r²SCAN+rVV10, for the best-conducting or the mean polarisation gives ε-Ti2N (No. 136) an energy of the lowest plasmon for the best-conducting or the mean polarisation of 9.38 eV.
LDA predicts that RbBiS2 (R-3m) has a depth of absorption at 30.4 nm by TDDFT of 50.2 nm, a depth of absorption at 58.4 nm by TDDFT of 15.6 nm, a reflectance at 30.4 nm by TDDFT of 0.19 %, a reflectance at 58.4 nm by TDDFT of 3.7 % and a depth of absorption at 30.4 nm over that at 58.4 nm of 3.2.
r2SCAN gives Zr2Tc (I4/mmm) (remark: the magnetic order is undecided) a magnetic moment of 0.00 μB per atom.
r2SCAN gives LaNiC2 (No. 38) a phonon-limited resistivity at 300 K along the best direction in r2SCAN of 59.87 μΩ cm, a ratio of the highest to the lowest resistivity by direction in r2SCAN of 1.8, a phonon-limited resistivity at 77 K by Ziman's formula in r2SCAN of 8.30 μΩ cm, a rise of the phonon-limited resistivity with temperature at 300 K in r2SCAN of 0.424 % per K, a Drude lifetime of the electrons at 300 K in r2SCAN of 6.2 fs and a plasma energy in r2SCAN of 3.16 eV.
r2SCAN gives DyHgPb (No. 189) a volume of 26.6 Å³ per atom.
r2SCAN predicts that NaBaGaH6 (F-43m) has a bulk modulus of 33 GPa.
r2SCAN predicts that orthorhombic BaCl2 has a magnetic moment of 0.00 μB per atom.
r²SCAN+rVV10 gives TmSb (No. 225) a volume of 28.2 Å³ per atom. When TmSb (Fm-3m) is measured, the volume is 29.65 Å³/atom (diffraction).
r2SCAN gives LiPdCu6 (No. 139) a formation energy of -0.09 eV per atom.
r²SCAN+rVV10 predicts that Cs3Sn2Br7 (I4/mmm) has a density of 4.09 g/cm³, an energy above competing phases of 9 meV/atom and a cohesive energy of 3.10 eV/atom.
r²SCAN, from the optical spectrum predicts that Sc2Ru6C (Fm-3m) (wavelength: 633, thickness: 10) has a plasma energy of the free electrons of 4.86 eV.
at 0 K, r²SCAN+rVV10 gives Li4TiS3Br2 (Imm2) a largest clamped Pockels coefficient r of 22.95 pm/V, a clamped n³r in the best direction of 344.9 pm/V and a largest clamped n³r over the permittivity along the field of 13.96 pm/V.
a fit to the RPA's screening (on r²SCAN's bands) gives CsAlS2 (No. 15) an inverse range of the screening of 1.19 Å⁻¹.
r2SCAN gives SrU2O7 (R-3m) a magnetic moment of 0.00 μB per atom.
HSE06 predicts that SnBrF3 (No. 123) has a computed band gap of 2.05 eV.
r²SCAN+rVV10 gives Pb3Te2Br2 (No. 12) a density of 6.82 g/cm³, an energy above competing phases of 49 meV/atom and a cohesive energy of 3.13 eV/atom.
HSE06 gives InSnBr3 (No. 63) a computed band gap of 2.23 eV.
r2SCAN gives C11b Ti2Pd a share of sunlight that a flat surface absorbs of 39 %, a plasmonic quality −ε1/ε2 at 633 nm of 0.20, a reflectance at 633 nm of 62 %, a transmittance of daylight through a film 10 nm thick of 19 %, a contrast of the reflectance between polarisations at 633 nm of 16 points and a ratio of the second-greatest to the greatest of the three principal plasma energies of 1.
r²SCAN+rVV10 predicts that CaAgP (No. 194) has a density of 4.83 g/cm³, an energy above competing phases of 31 meV/atom and a cohesive energy of 3.83 eV/atom.
r2SCAN predicts that Ca3Ta2S8 (No. 14) has a volume of 28.1 Å³ per atom.
r2SCAN gives Th4Be3C5 (No. 25) a share of sunlight that a flat surface absorbs of 54 %, a plasmonic quality −ε1/ε2 at 633 nm of 0.00, a reflectance at 633 nm of 45 % and a transmittance of daylight through a film 10 nm thick of 39 %.
vdW-DF-cx predicts that BiCl2F (No. 8) has a formation energy of -1.54 eV per atom.
r²SCAN, for the best-conducting or the mean polarisation gives SrPtCd (No. 62) (remark: above a zero of ε1 at 2.25 eV that is too damped to count) an energy of the lowest plasmon for the best-conducting or the mean polarisation of 6.68 eV.
a fit to the RPA's screening (on r²SCAN's bands) predicts that NaCaIBr2 (No. 12) has an inverse range of the screening of 1.16 Å⁻¹.
r2SCAN predicts that CaNi2Si (Cmcm) has a formation energy of -0.51 eV per atom.
phonons alone in PBEsol, at 300 K gives ZrRu2Si2 (I4/mmm) a mean free path of electrons at 300 K of 5.9 nm.
r2SCAN gives YNiAl (No. 189) a width of the hyperbolic range of photon energy of 0.00 eV, a chroma C* of 3, a lightness L* of 79, a redness a* of -3, a yellowness b* of 1 and a least plasma energy over polarisations of 3.32 eV.
HSE06 predicts that CaCl2 (No. 166) has a computed band gap of 6.72 eV. Experiment gives CaCl2 (Pnnm) a band gap of 10.5 eV (single crystal, XPS and quantum yield).
r²SCAN+D4 predicts that BiAuTe (P3m1) has a magnetic moment of 0.00 μB per atom.
r2SCAN predicts that Y2RuIn (No. 123) has a density of 7.05 g/cm³, an energy above competing phases of -19 meV/atom, a cohesive energy of 4.76 eV/atom and a states at Fermi level of 0.40 per eV per atom.
HSE06 gives Bi2TeO6 (No. 64) a computed least direct gap of 2.91 eV and a computed band gap with spin-orbit coupling of 2.86 eV.
phonons alone in PBEsol, at 300 K predicts that FeB-type TiB has a mean free path of electrons at 300 K of 7.4 nm.